formula & symmetry & system & theory & remark & ionization energy [eV] & experiment \\
\hline
orthorhombic AgAlO$_2$(010) surface & - & d$_{slab}$ = 3.4 Å & DFT-PBEsol & - & 6.2 & - \\
Cr2O2BrCl & - & sheet & PBE+U & - & 6.4 & - \\
zinc blende SnGe(110) surface & - & hydrogen-terminated film, 6.5 Å thick & DFT-PBE & - & 4.7 & - \\
rhombohedral Bi(11$\bar{2}$0) surface & R$\bar{3}$m, No. 166 & d$_{slab}$ = 6.9 Å & DFT (LDA) & - & 4.7 & - \\
monoclinic MgZn$_4$O$_5$(100) surface & C2/m, No. 12 & d$_{slab}$ = 17.4 Å & DFT-r2SCAN & - & 4.9 & - \\
W3Te5Se & - & sheet & DFT-r2SCAN & doubtful & 4.8 & - \\
trigonal Cd$_2$Zn$_2$S$_3$Te(11$\bar{2}$0) surface & P3m1, No. 156 & d$_{slab}$ = 4.0 Å & DFT-PBEsol & - & 6.0 & - \\
alpha-MoTe$_2$ & - & two-dimensional (2D) nanosheet, layer count 3 & HSE06@PBE & - & 4.9 & MoTe2 (P63/mmc): ionisation energy 4.9 eV ((0001) face, photoemission) \\
rhombohedral InGaSe$_2$ & R3m, No. 160 & two-dimensional (2D) nanosheet, 1-layer & PBE+D3(BJ) & doubtful & 5.8 & - \\
trigonal InGaAs$_2$(11$\bar{2}$0) surface & P3m1, No. 156 & d$_{slab}$ = 8.3 Å & DFT-PBEsol & - & 5.1 & - \\
α-cristobalite SiO2 & P41212 & (001) surface, 12.4 Å film & DFT-PBE & - & 8.1 & SiO2 (amorphous): ionisation energy 9.4 eV \\
Na$_2$HCl & - & thin film exposing the (11$\bar{2}$0) face, around 7 Å thick, {110} surface in the parent cubic setting, substitutional Br on the outermost Cl sites & DFT-PBEsol & - & 5.0 & - \\
B4 ZnO(10$\bar{1}$0) surface & - & d$_{slab}$ = 5.6 Å & PBE+D4 & - & 5.9 & ionisation energy 7.82 eV ((10-10) face) \\
cubic CdF$_2$(111) surface & - & d$_{slab}$ = 6.2 Å & revTPSS & - & 8.2 & CdF2 (Fm-3m): ionisation energy 11.7 eV (photoemission threshold, UPS) \\
InP & - & thin film exposing the (110) face, approximately 8 Å thick, with N on the outermost P sites & BLYP & - & 4.5 & - \\
hexagonal NaBeAs(11$\bar{2}$0) surface & P6$_3$/mmc, No. 194 & d$_{slab}$ = 7.6 Å & DFT-r2SCAN & - & 4.8 & - \\
ferroelectric LiNbO$_3$(11$\bar{2}$0) surface & - & d$_{slab}$ = 7.7 Å & optB88-vdW & - & 7.4 & - \\
c-Na$_3$SbS$_4$(001) surface & - & d$_{slab}$ = 17.8 Å & LAK & - & 6.6 & - \\
NaScZn4N4 & P2/m & (100) surface, 17.3 Å film & DFT-PBE & - & 3.4 & - \\
trigonal Zn$_2$SSe(11$\bar{2}$0) surface & P3m1, No. 156 & d$_{slab}$ = 3.9 Å & r2SCAN+D3(BJ) & - & 6.4 & - \\
monoclinic BiSbTe$_3$ & Cm, No. 8 & two-dimensional (2D) nanosheet, layer count 2 & r2SCAN+D3(BJ)-ATM & doubtful & 4.9 & - \\
wurtzite SiGe & P63mc & (10-10) surface, 16.9 Å film, hydrogen-capped & SCAN & - & 4.5 & - \\
orthorhombic Ca$_2$SnGe(010) surface & Amm2, No. 38 & d$_{slab}$ = 4.6 Å & DFT-PBEsol & - & 2.9 & - \\
hexagonal InVC$_2$(10$\bar{1}$0) surface & P6$_3$mc, No. 186 & d$_{slab}$ = 5.9 Å & DFT-PBEsol & - & 4.9 & - \\